Computed values

In the lab, PtSi (Pnma) shows a volume of 14.95 Å³/atom (diffraction). At the PBEsol level, orthorhombic PtSi shows a volume of 15 Å³/atom.

At the PBE level, NaMoO₂ in R-3m, no. 166 (biaxially strained by +2.4% in the (0001) plane) shows a volume of 11 Å³/atom.